Task: estimate the PET-MAD-S 1.6 (machine-learned potential) result for ordered Sn1.5Ge1.5N4 [Pm].
Answer: heat of formation 0.1 eV atom⁻¹

Task: estimate the MACE-MPA-0 (machine-learned potential) result for HfZr [P-6m2] (at 1.5 GPa).
Answer: volume per atom 23 Å³/atom

Q: What does DFT-PBE give for MgHg2Zn5Te8 [P3m1] (remark: doubtful: the gap is so narrow that the bands may be inverted)?
A: The hole effective mass m_h* harmonically averaged over directions is 0.177 m_0.

Task: estimate the PET-MAD-S 1.6 (machine-learned potential) result for wurtzite CdS [P63mc].
Answer: volume per atom 25 Å³/atom
In the lab, CdS (P63mc) shows a volume of 25.12 Å³/atom (diffraction).

Q: What does DFT-PBEsol give for ScCu2AlO4 [C2/m] (biaxially strained by +1% in the (001) plane)?
A: The m_e* is 0.64 m_0.

Task: estimate the DFT-PBEsol result for Fe3Ni6GeSi2 [P-3m1] (remark: doubtful).
Answer: density of states within about 0.4 eV of the Fermi energy 0.959 states/eV per atom

Q: What does DFT-r2SCAN give for TiNbMo2 [Imm2]?
A: The lattice parameter along the a axis is 3.188 angstrom, the lattice constant b is 4.451 angstrom, the c-axis lattice parameter is 9.203 angstrom, the density is 8.462 g/cc, the nearest-neighbor distance averaged over all atoms is 2.710 angstrom and the minimum first-shell distance around Ti is 2.740 angstrom.

Task: estimate the PW91 result for Cs4RhCuC4 [P-3m1].
Answer: calculated minimum direct energy gap 1.003 eV

Task: estimate the PET-OMat-S (machine-learned potential) result for ScAlPAs [Pmn2_1].
Answer: arithmetic mean of the Voigt and Reuss shear moduli 24.00 GPa, E_VRH 63.85 GPa, ν_H 0.330, longitudinal sound velocity v_l (polycrystalline) 5.439 km/s, polycrystalline shear wave velocity 2.737 km/s and Debye characteristic temperature from elastic data 321.1 K

Q: What does DFT-PBEsol give for Na2TaNbO6 [Pm]?
A: The lattice parameter along the a axis is 3.949 angstrom, the lattice constant b is 7.842 angstrom, the c-axis lattice parameter is 3.960 angstrom, the density is 5.629 g/cc, the nearest-neighbor distance averaged over all atoms is 2.036 angstrom and the β angle of the conventional unit cell is 90.32 degrees.

Task: estimate the DFT-PBE result for BaZnO2 [P3121] (+1.5% biaxial strain in the (0001) plane, other dimensions held).
Answer: half-trace of the in-plane stress tensor (compression negative) 2.673 GPa

Q: What does PET-OMat-S (machine-learned potential) give for MnPtNi2 [R-3m] (remark: not the ground state)?
A: The heat of formation is 0.0 eV atom⁻¹.